rock salt scandium antimonide
functional: DFT (r2SCAN)
electron-phonon coupling strength λ: 0.093
electron mean free path at 300 K: 31.17 nm

hexagonal close-packed titanium
functional: optB88-vdW
cell volume per atom: 17.0 Å^3/atom
lab value: volume = 17.64 Å³/atom (diffraction)

tetragonal GaAl2N3 (I4/mmm), -2.25% biaxial strain in the (100) plane
functional: DFT (r2SCAN)
remark: doubtful
hole effective mass (harmonic mean over directions): 0.602 m_0

CsCl-type LiAg (Pm-3m)
functional: DFT-PBEsol
volumetric mass density: 6.390 g/cm³
mean nearest-neighbour distance: 2.686 Å
lattice parameter along the a axis: 3.101 Å
average Li-site bond length (8 nearest neighbors): 2.686 Å
lab value: density = 5.99 g/cm³ (CsCl type), a = 3.168 Å (X-ray diffraction)

trigonal Pb2HgTe3 (P-3m1)
functional: PET-OMat-S (machine-learned potential)
cell volume per atom: 33.2 Å^3/atom

A15 V3Pt (Pm-3n)
functional: DFT (LDA)
cell volume per atom: 13.1 Å^3/atom
lab value: volume = 13.95 Å³/atom (diffraction)

zinc blende cadmium selenide (F-43m), +1% biaxial strain in the (001) plane
functional: HSEsol
calculated energy band gap: 1.38 eV
lab value: unstrained CdSe (sphalerite, F-43m): band gap = 1.7 eV (300 K, direct)

NiAs-type vanadium phosphide (P6_3/mmc)
functional: DFT (LDA)
cell volume per atom: 12.7 Å^3/atom
lab value: volume = 13.62 Å³/atom (diffraction)

B2 MgAg (Pm-3m)
functional: DFT (LDA)
DOS near EF (about ±0.2 eV): 0.269 states/eV per atom
average Fermi velocity: 13.01 10⁵ m/s
Drude plasma energy ħω_p averaged over directions: 8.713 eV
ρ × λ (directional average): 8.923 10⁻¹⁶ Ω m²

NbZrTi2N4 (P4/mmm)
functional: TPSS
remark: doubtful: it includes the strain energy of another functional's geometry
enthalpy of formation: -1.55 eV atom⁻¹

tetragonal platinum(II) sulfide (P4_2/mmc)
functional: DFT (LDA)
calculated energy band gap: 0.49 eV
lab value: optical gap = 1.4 eV (at an unstated temperature, by diffuse reflectance)

hexagonal Ti2AlN (P6_3/mmc), +1.2% biaxial strain in the (0001) plane
functional: WC
calculated energy band gap: 0.00 eV
lab value: unstrained Ti2AlN (MAX phase, P63/mmc): band gap = 0 eV (a metal, no gap)

cubic TiNiGe (F-43m), on the lattice of TiPtGe
functional: DFT-PBEsol
largest local magnetic moment (spin contribution): 0.000 μ_B

SnSi5 (I-4m2), +1.5% biaxial strain in the (001) plane
functional: DFT (r2SCAN)
ΔE vs. the undeformed cell: 4.748 meV per atom
direction-averaged in-plane stress σip (positive for tension): 2.237 GPa

hexagonal nickel selenide (P6_3/mmc)
functional: DFT (LDA)
DOS near EF (about ±0.2 eV): 0.628 states/eV per atom
average Fermi velocity: 4.212 10⁵ m/s

rhombohedral sodium indate (R-3m)
functional: TASK
average electron effective mass: 0.37 m_0

C15 LaPt2 (Fd-3m)
functional: DFT (r2SCAN)
resistivity ρ at 300 K: 27.1 uOhm cm

zinc-blende ZnS (F-43m), +1.6% biaxial strain in the (001) plane
functional: revPBE+D3(BJ)
average electron effective mass: 0.18 m_0
lab value: unstrained ZnS (zincblende, F-43m): electron mass = 0.34 m_e (average mass at zone centre)

tetragonal TaNbP2 (P4/mmm)
functional: DFT-PBE
remark: doubtful
average Fermi velocity: 6.138 10⁵ m/s

rock salt scandium arsenide (Fm-3m)
functional: DFT (LDA)
cell volume per atom: 19.3 Å^3/atom
lab value: volume = 20.39 Å³/atom (diffraction)

3C-SiC (F-43m), +3% uniaxial strain along [111]
functional: hybrid DFT (HSE06)
calculated Eg (direct): 5.504 eV
lab value: unstrained SiC (3C, F-43m): smallest direct gap = 5.8 eV (X5v-X1c critical point transition, assigned with band calculation, reflectivity)

cubic WGe2Ru (Fm-3m)
functional: DFT-PBE
bulk modulus B0: 203 GPa

rhombohedral Hf2CN (R3m)
functional: DFT-PBE
DOS near EF (about ±0.2 eV): 0.323 states/eV per atom
average Fermi velocity: 5.272 10⁵ m/s

tetragonal SrC2 (I4/mmm), +2% uniaxial strain along [110]
functional: DFT-PBE
ΔE vs. the undeformed cell: 1.709 meV per atom
σ_uniaxial (tensile > 0): 1.490 GPa

D022 TiAl3 (I4/mmm), +1.6% uniaxial strain along [001], other dimensions held
functional: EAM (force field)
remark: doubtful: it relaxed to a cell whose proportions differ from the given one's by over 8%
lowest zone-center optical phonon frequency (negative if imaginary): 215.1 cm^-1

α-thallium, at 1 GPa
functional: r2SCAN+D4
DOS near EF (about ±0.2 eV): 0.402 states/eV per atom
average Fermi velocity: 11.68 10⁵ m/s

calcium oxide, +3% uniaxial strain along [001], other dimensions held
functional: DFT-PBEsol
ΔE vs. the undeformed cell: 7.551 meV per atom
σ_uniaxial (tensile > 0): 5.665 GPa

D022 TaAl3 (I4/mmm)
functional: PET-OMAD-S (machine-learned potential)
Hill shear modulus: 82.76 GPa
E_VRH: 202.6 GPa
C11: 209.3 GPa
C12: 114.3 GPa
C13: 46.53 GPa
C33: 269.3 GPa

trigonal BaCa2As2 (P-3m1)
functional: DFT-PBEsol
remark: without LO-TO splitting
maximum zone-center phonon frequency (no LO-TO splitting): 205 cm^-1

palladium, at 15 GPa
functional: DFT (r2SCAN)
cell volume per atom: 14.0 Å^3/atom
lab value: Pd (Fm-3m) at ambient pressure: volume = 14.71 Å³/atom (diffraction)

hexagonal lanthanum oxysulfide, +4.5% biaxial strain in the (0001) plane
functional: DFT-PBE
average electron effective mass: 1.06 m_0

alpha-beryllium sulfate, +2% biaxial strain in the (001) plane
functional: SevenNet-l3i5 (machine-learned potential)
ΔE vs. the undeformed cell: 1.407 meV per atom
direction-averaged in-plane stress σip (positive for tension): 0.906 GPa